{"formula": "TiNb2", "sg": "Cmcm", "xc": "BEEF-vdW", "remark": "doubtful: it includes the strain energy of another functional's geometry", "ΔH_f [eV atom⁻¹]": 0.05}
{"formula": "Hf2RhAu3", "sg": "P4mm, no. 99", "xc": "PBEsol", "average DOS within approximately ±0.4 eV of the Fermi level [states/eV per atom]": 0.442}
{"formula": "Pb3SnSe2Te2", "sg": "Cm", "xc": "PBE0", "E_onset (α = 10 μm⁻¹) [eV]": 1.944, "power reflection coefficient at 589 nm [%]": 47.57, "refractive index at 589 nm": 5.366, "extinction coefficient k at 589 nm": 0.644, "refractive index at 193 nm": 0.833, "extinction coefficient k at 193 nm": 1.804}
{"formula": "Cu2AlFeS4", "sg": "I-4, no. 82", "xc": "PBEsol", "average DOS within approximately ±0.4 eV of the Fermi level [states/eV per atom]": 0.499, "spin polarization near the Fermi level [%]": -16.16, "largest on-site spin moment [μ_B]": 3.221}
{"formula": "Sc2ZrO", "sg": "P63/mmc, no. 194", "xc": "SevenNet-l3i5 (machine-learned potential)", "remark": "doubtful: it relaxed to a cell whose proportions differ from the given one's by over 8%", "Voigt–Reuss–Hill shear modulus [GPa]": 35.79, "VRH Young's modulus [GPa]": 95.34, "elastic modulus C11 [GPa]": 194.9, "elastic modulus C12 [GPa]": 90.84, "elastic modulus C13 [GPa]": 68.05, "elastic modulus C33 [GPa]": 90.40}
{"formula": "USbTe", "sg": "P4/nmm, no. 129", "xc": "PBEsol", "net magnetic moment μ [μB per atom]": 0.83, "measured": "saturation moment per atom 0.6433 μB (2 K, vibrating-sample magnetometry)"}
{"formula": "In4P2AsSb", "sg": "I-4, no. 82", "xc": "SevenNet-0 (machine-learned potential)", "V/N [Å³ per atom]": 29.5}
{"formula": "Sc4Co3Ga", "sg": "P4/mmm, no. 123", "xc": "SOGGA11", "ΔH_f [eV atom⁻¹]": -0.44}